Calculated properties

Calculations on MnCoSn2 in P6/mmm (spins parallel) with DFT (PBEsol) yield a maximum atom-resolved spin moment of 2.139 Bohr magnetons, a mean density of states in a window of roughly ±0.4 eV centred on EF of 0.916 states/eV per atom and a spin polarization near the Fermi level of -4.90 %. Calculations on Ti3VS6Se2 in P3m1, #156 (using the W3VS6Se2 cell parameters) with HSEsol yield a maximum atom-resolved spin moment of 1.085 Bohr magnetons. Calculations on Ba2IrInO6 in C2/m, #12 with DFT (r2SCAN) yield a maximum atom-resolved spin moment of 1.117 Bohr magnetons. With PBEsol+SOC, we obtain for CsK2RhO2 in I4/mmm, #139 a maximum atom-resolved spin moment of 1.298 Bohr magnetons and a maximum on-site orbital magnetic moment (absolute value) of 0.023 Bohr magnetons. Calculations on USSe in Pnma, #62 with DFT (r2SCAN) yield a maximum atom-resolved spin moment of 1.926 Bohr magnetons. Calculations on BaFeS2O8 in P-3m1, #164 (+1.5% uniaxial strain parallel to [0001]) with MS-PBEl yield a maximum atom-resolved spin moment of 3.705 Bohr magnetons. With hybrid DFT (HSE06), we obtain for Ba2CuSi2O7 in P-421m, #113 (P = 2 GPa) a maximum atom-resolved spin moment of 0.782 Bohr magnetons. With DFT (PBEsol), we obtain for OsTlBr6 in R-3m, #166 (uniaxially strained by +1.5% along [11-20], zero transverse strain) a maximum atom-resolved spin moment of 1.624 Bohr magnetons, an E(ε) − E(0) of 0.165 meV per atom and a uniaxial stress (tension positive) of 0.176 GPa. Calculations on CsNiRhCl6 in P-31m, #162 (strained +4.5% in shear between [11-20] and [1-100]) with DFT (r2SCAN) yield a maximum atom-resolved spin moment of 1.422 Bohr magnetons. With DFT (PBEsol), we obtain for Hf2Fe2RhPdAl2 in P-4m2, #115 (remark: doubtful) a maximum atom-resolved spin moment of 0.542 Bohr magnetons. With DFT (PBEsol), we obtain for an atomically thin sheet of CoI2 (using the CdI2 cell parameters) a maximum atom-resolved spin moment of 2.371 Bohr magnetons. Calculations on Sr3Li2Fe2O5Se2 in I4/mmm, #139 with PBEsol+U yield a maximum atom-resolved spin moment of 4.276 Bohr magnetons. Calculations on RbCoO6Cl in P312 with DFT (r2SCAN) yield a maximum atom-resolved spin moment of 0.585 Bohr magnetons. Calculations on V2SSe3 in Pmn21 (+3% biaxial strain in the (001) plane, other dimensions held) with hybrid DFT (HSE06) yield a maximum atom-resolved spin moment of 1.488 Bohr magnetons. Calculations on Rb4OsO4 in C2/m, #12 with DFT (r2SCAN) yield a maximum atom-resolved spin moment of 1.359 Bohr magnetons. With hybrid DFT (HSE06), we obtain for RuAlO4 in P21/c (remark: doubtful: a missing or small moment may come from starting with too little spin, or none) a maximum atom-resolved spin moment of 0.733 Bohr magnetons. Calculations on perovskite YCrO3 (+0.8% uniaxial strain parallel to [100]) with hybrid DFT (HSE06) (remark: not the ground state) yield a maximum atom-resolved spin moment of 2.841 Bohr magnetons. As measured, unstrained YCrO3 (orthorhombic perovskite, Pnma) has an ordered moment of 2.45 μB (for Cr, 12 K, neutron powder diffraction). With HISS, we obtain for LaFeO3 in Imma, #74 a maximum atom-resolved spin moment of 4.251 Bohr magnetons. When LaFeO3 (Pnma) is measured, the ordered moment is 4.6 μB (for Fe). With hybrid DFT (HSE06), we obtain for VIn3O6 in R3, #146 (FM) a maximum atom-resolved spin moment of 1.846 Bohr magnetons. With TASK, we obtain for NaInMoF6 in P312, #149 (using the NaInTiF6 cell parameters) a maximum atom-resolved spin moment of 1.913 Bohr magnetons. Calculations on BiVCl6 in R-3 (+2% uniaxial strain along [0001]) with HSEsol yield a maximum atom-resolved spin moment of 1.879 Bohr magnetons. Calculations on Tl2CuMnCl6 in C2/m, #12 (parallel spin configuration) with DFT (PBEsol) yield a maximum atom-resolved spin moment of 3.747 Bohr magnetons. Calculations on W3VS6Se2 in P3m1 with HSE03 yield a maximum atom-resolved spin moment of 1.022 Bohr magnetons. Calculations on MgVO3 in Cmcm, #63 with TASK yield a maximum atom-resolved spin moment of 1.126 Bohr magnetons.